Compound	Symmetry	Case	expt.	Method	Remark	Result
Ba3ZnP2Se	P4/mmm	on the lattice of Ba3ZnP2S	-	HSE06@PBE	-	calculated min. direct gap 1.388 eV
Ba-Y-Zr compound BaY2Zr	P-6m2	-	-	DFT (PBEsol)	-	lattice parameter a 3.530 Å; c-axis length 11.80 Å; crystallographic density Dx 5.296 g/cm3; mean distance to the closest neighbouring atom 3.328 Å; shortest Ba–X distance (X in the first shell) 3.530 Å; distance from Ba to its farthest first-shell neighbor 3.927 Å
Cu1 O1 S1 Sr1	Pmmm	-	-	DFT-LDA	-	mean Fermi speed 5.042 10⁵ m/s
ordered Cs0.5Li0.5NbO3	P4/mmm	-	-	r2SCAN0	-	calculated min. direct gap 3.646 eV
O4 Si1 Ti1	P-42_1m	-	-	MACE-MPA-0 (machine-learned potential)	-	bulk modulus 249 GPa
CdBiSe2Cl	-	sheet	-	WC	-	calculated electronic band gap 0.72 eV
BeZnO2	P3m1	-0.75% biaxial strain in the (0001) plane	-	GW (G0W0@PBE)	-	calculated electronic band gap 4.02 eV
W-Mo compound W2Mo	Fmmm	-0.75% uniaxial strain parallel to [010]	-	r2SCAN meta-GGA	-	lattice parameter a 3.171 Å; length of lattice vector b 4.442 Å; c-axis length 13.49 Å; crystallographic density Dx 16.21 g/cm3; mean distance to the closest neighbouring atom 2.729 Å; shortest W–X distance (X in the first shell) 2.729 Å
Na1 Sb1 Se2	P2/c	-	Na1 Sb1 Se2 (Fm-3m): band gap = 1.3 eV (298 K, approximate)	r2SCAN meta-GGA	-	calculated min. direct gap 0.916 eV
YNbO4 (yttrium niobium oxide)	P-4m2	at p = 20 GPa	-	SCAN	doubtful	me* 0.90 m₀
Ba2CuSe3 (barium copper selenide)	P-6	at p = 4.5 GPa	-	r2SCAN+SOC	doubtful: the average over energy may be far from the value at the Fermi level itself, and can even change the other way	N(E) within ~0.2 eV of EF 0.955 states/eV per atom
lanarkite (Pb2SO5)	-	-	formation enthalpy = -1.4995 eV/atom (298 K)	DFT (PBE)	-	ΔEf -1.40 eV atom⁻¹
trigonal kalsilite (KAlSiO4)	-	-3% (0001) biaxial strain	unstrained KAlSiO4 (P31c): volume = 14.32 Å³/atom (diffraction)	DFT (PBEsol)	-	volume 13.8 A^3/atom
wurtzite CdS	P63mc	+2% uniaxial strain along [11-20]	unstrained CdS (P63mc): band gap = 2.42 eV	PBE0@PBE	-	calculated min. direct gap 2.803 eV
Ga3AlO6	Cm	-	Al0.5Ga1.5O3 (alloy, monoclinic beta, C2/m): band gap = 5.15 eV (film, XPS energy loss onset)	r2SCAN meta-GGA	-	calculated electronic band gap 3.13 eV
ordered In0.25Ga0.5Al0.25P	P-4m2	-	-	GW (G0W0@PBEsol)	-	calculated min. direct gap 1.961 eV
Ge1 Si2	P-3m1	-3.6% (0001) biaxial strain	-	DFT (PBEsol)	-	volume 19.9 A^3/atom
Nb-W-Mo compound NbWMo2	P2/m	-	-	DFT (PBE)	-	volume 16.4 A^3/atom
ordered Ti0.25Zr0.75O2	I4/mmm	at p = 2 GPa	-	r2SCAN meta-GGA	-	ΔV/V0 -0.759 %
NbTi3Si8 (niobium titanium silicide)	Pmm2	-2% uniaxial strain parallel to [100]	-	PET-OMat-S (machine-learned potential)	-	strain energy 3.630 meV/atom; uniaxial tensile stress (negative in compression) -3.989 GPa
ordered Zr0.5Ti0.5O2	P2/c	+1% (010) biaxial strain	-	DFT (PBE)	doubtful	directional harmonic mean hole mass ⟨1/mh*⟩⁻¹ 1.801 m₀
Al1 As1 P1 Sc1	Cc	-	-	DFT (PBEsol)	-	volume 23.9 A^3/atom
Hg4S2TeSe	P-4m2	+1.2% biaxial strain in the (110) plane	-	DFT (PBEsol)	-	εzz (z normal to the (110) plane) -1.821 %
Ta2Nb4O15 (tantalum niobium oxide)	Cm	-	-	DFT (PBEsol)	doubtful	me* 1.46 m₀
NbMo3S8 (niobium molybdenum sulfide)	Imm2	+1% (001) biaxial strain	-	PBE+D3(BJ)	-	volume 17.8 A^3/atom
Cd2HgS3	I-4m2	-	-	Stillinger-Weber (force field)	-	volume 24.9 A^3/atom
MnBi2Te4 (manganese bismuth telluride)	-	sheet, in-plane strain: -0.8%, biaxial	-	HSE06 hybrid DFT	-	electron affinity χ 3.73 eV
ordered Cd0.5Hg0.5S	P-4m2	-	-	B3LYP	-	calculated min. direct gap 1.431 eV
Fe-Co-Pt compound FeCo2Pt	P2/m	sheared by +2.25% between the [010] and [100] axes	-	revTPSS	-	N(E) within ~0.2 eV of EF 0.839 states/eV per atom; mean Fermi speed 3.140 10⁵ m/s; spin polarization near the Fermi level -61.82 %; largest local magnetic moment (spin contribution) 2.743 μ_B
Co-Pd compound Co3Pd	P-3m1	+1.5% uniaxial strain parallel to [0001]	-	MEAM (force field)	-	volume 12.2 A^3/atom
ordered Ta0.5Nb0.5C	R-3m	+0.75% (0001) biaxial strain	-	DFT-LDA	-	lattice parameter a 3.142 Å; c-axis length 15.21 Å; crystallographic density Dx 11.41 g/cm3; mean distance to the closest neighbouring atom 2.209 Å; shortest C–X distance (X in the first shell) 2.204 Å; distance from C to its farthest first-shell neighbor 2.222 Å
ZrHfS4	P4/mmm	-	-	DFT (PBEsol)	-	ΔEf -1.33 eV atom⁻¹